Calculated properties

## MgSnTe2 (R-3m), at 1 GPa
r²SCAN results
lattice constant a: 4.333 Å
lattice constant c: 42.64 Å
density: 5.723 g/cm³
mean distance to the nearest neighbour: 3.041 Å
shortest distance from Te to its first shell of neighbours: 2.982 Å
longest distance from Te to its first shell of neighbours: 3.160 Å

## Ra2LaBiO6 (#12)
GGA-PBEsol results
lattice constant a: 10.79 Å
lattice constant b: 6.233 Å
lattice constant c: 6.288 Å
density: 8.616 g/cm³
mean distance to the nearest neighbour: 2.280 Å
β of the conventional cell: 125.3 °

## Nb2WMo (Cmm2)
r²SCAN results
lattice constant a: 3.215 Å
lattice constant b: 4.569 Å
lattice constant c: 9.131 Å
density: 11.53 g/cm³
mean distance to the nearest neighbour: 2.738 Å

## MgAg2Al2 (#12)
r²SCAN results
lattice constant a: 13.26 Å
lattice constant b: 4.453 Å
lattice constant c: 3.023 Å
density: 5.602 g/cm³
mean distance to the nearest neighbour: 2.724 Å
β of the conventional cell: 102.5 °

## Ca2Nb2O7 (#12)
r²SCAN results
lattice constant a: 6.792 Å
lattice constant b: 9.644 Å
lattice constant c: 5.472 Å
density: 3.568 g/cm³
mean distance to the nearest neighbour: 1.937 Å
β of the conventional cell: 101.0 °
experiment: Ca2Nb2O7 (phase not stated): density 4.39 g/cm³

## half-Heusler ZrIrSb
r²SCAN results
lattice constant a: 6.331 Å
density: 10.61 g/cm³
mean distance to the nearest neighbour: 2.742 Å
shortest distance from Sb to its first shell of neighbours: 2.742 Å
longest distance from Sb to its first shell of neighbours: 2.742 Å
experiment: a = 6.292 Å (polycrystal, 295 K, X-ray diffraction)

## Y3Ru2In (#123), -1% biaxial strain parallel to (110)
r²SCAN results
lattice constant a: 3.464 Å
lattice constant c: 10.85 Å
density: 7.447 g/cm³
mean distance to the nearest neighbour: 2.960 Å
shortest distance from Y to its first shell of neighbours: 2.887 Å
longest distance from Y to its first shell of neighbours: 3.464 Å

## CuC2NH2Br (#2), -1.2% biaxial strain parallel to (010)
r2SCAN+D3(BJ) results
lattice constant a: 3.740 Å
lattice constant b: 7.011 Å
lattice constant c: 7.642 Å
density: 3.300 g/cm³
mean distance to the nearest neighbour: 1.445 Å
shortest distance from H to its first shell of neighbours: 1.082 Å
experiment: CuC2NH2Br (P-1): a = 3.901, b = 6.928, c = 7.731 Å (120 K, X-ray diffraction, on the paper's own axes)

## ordered Mg0.25Hg0.375Zn0.375S (#156)
r²SCAN results
lattice constant a: 3.987 Å
lattice constant c: 26.36 Å
density: 5.048 g/cm³
mean distance to the nearest neighbour: 2.420 Å

## rhombohedral ZnIn2S4, +1.5% biaxial strain parallel to (0001)
HSE06+D3 results
lattice constant a: 3.936 Å
lattice constant c: 36.31 Å
density: 4.328 g/cm³
mean distance to the nearest neighbour: 2.446 Å
shortest distance from Zn to its first shell of neighbours: 2.321 Å
longest distance from Zn to its first shell of neighbours: 2.611 Å
experiment: unstrained ZnIn2S4 ((III)a layered polytype, R3m): density 4.38 g/cm³; unstrained ZnIn2S4 (R3m): a = 3.85, c = 37.06 Å (hexagonal cell)

## Sr2AuO2I (#166)
r²SCAN results
lattice constant a: 4.127 Å
lattice constant c: 30.34 Å
density: 5.913 g/cm³
mean distance to the nearest neighbour: 2.395 Å
mean distance from Sr to its 3 nearest neighbours: 2.440 Å

## SrMg3La2 (#123)
r²SCAN results
lattice constant a: 4.053 Å
lattice constant c: 12.16 Å
density: 3.644 g/cm³
mean distance to the nearest neighbour: 3.480 Å

## VSn2S3Se3 (#146), +1.2% biaxial strain parallel to (0001)
r2SCAN+D3(BJ) results
lattice constant a: 6.485 Å
lattice constant c: 17.31 Å
density: 4.909 g/cm³
mean distance to the nearest neighbour: 2.480 Å
shortest distance from Se to its first shell of neighbours: 2.647 Å
longest distance from Se to its first shell of neighbours: 2.661 Å

## Na3AlP2 (#72)
r²SCAN results
lattice constant a: 6.758 Å
lattice constant b: 13.20 Å
lattice constant c: 6.003 Å
density: 1.959 g/cm³
mean distance to the nearest neighbour: 2.634 Å
experiment: a = 6.773, b = 13.194, c = 6.077 Å (diffraction, on the paper's own axes), density 1.94 g/cm³ (orthorhombic, calculated from X-ray cell)

## Sc5N4 (R-3m)
r2SCAN+D3(BJ) results
lattice constant a: 3.190 Å
lattice constant c: 39.07 Å
density: 4.064 g/cm³
mean distance to the nearest neighbour: 2.184 Å

## B2 CoAl, +1% biaxial strain parallel to (111)
r²SCAN results
lattice constant a: 2.838 Å
density: 6.241 g/cm³
mean distance to the nearest neighbour: 2.435 Å
shortest distance from Co to its first shell of neighbours: 2.435 Å
longest distance from Co to its first shell of neighbours: 2.466 Å
strain normal to the (111) plane: -0.419 %
experiment: unstrained CoAl (B2, Pm-3m): a = 2.863 Å, density 6.14 g/cm³ (from lattice parameters)

## Ba3CaTe4 (Cmmm), -1% biaxial strain in the (001) plane
r²SCAN results
lattice constant a: 9.670 Å
lattice constant b: 13.67 Å
lattice constant c: 4.919 Å
density: 4.915 g/cm³
mean distance to the nearest neighbour: 3.368 Å
shortest distance from Ca to its first shell of neighbours: 3.292 Å

## LaScRu (P4/nmm)
r²SCAN results
lattice constant a: 4.677 Å
lattice constant c: 6.423 Å
density: 6.735 g/cm³
mean distance to the nearest neighbour: 2.549 Å

## CdGaAlSSe3 (#1)
HSE results
lattice constant a: 5.752 Å
lattice constant b: 5.800 Å
lattice constant c: 6.697 Å
density: 4.448 g/cm³
mean distance to the nearest neighbour: 2.372 Å
shortest distance from Cd to its first shell of neighbours: 2.564 Å

## TiNb2Sn (P42/mmc)
r²SCAN results
lattice constant a: 5.246 Å
lattice constant c: 5.353 Å
density: 7.944 g/cm³
mean distance to the nearest neighbour: 2.682 Å

## BaCu2Al3 (#191)
r²SCAN results
lattice constant a: 5.674 Å
lattice constant c: 4.126 Å
density: 4.986 g/cm³
mean distance to the nearest neighbour: 2.741 Å

## AuCuZn (#156)
r²SCAN results
lattice constant a: 4.226 Å
lattice constant c: 2.764 Å
density: 12.66 g/cm³
mean distance to the nearest neighbour: 2.547 Å

## CsGaSbH (#156)
HSE results
lattice constant a: 4.440 Å
lattice constant c: 6.711 Å
density: 4.717 g/cm³
mean distance to the nearest neighbour: 2.203 Å
mean distance from Sb to its 3 nearest neighbours: 2.706 Å

## MgZrCo (#63), under 3 GPa pressure
r²SCAN results
lattice constant a: 3.131 Å
lattice constant b: 17.02 Å
lattice constant c: 3.987 Å
density: 5.453 g/cm³
mean distance to the nearest neighbour: 2.573 Å
shortest distance from Mg to its first shell of neighbours: 2.569 Å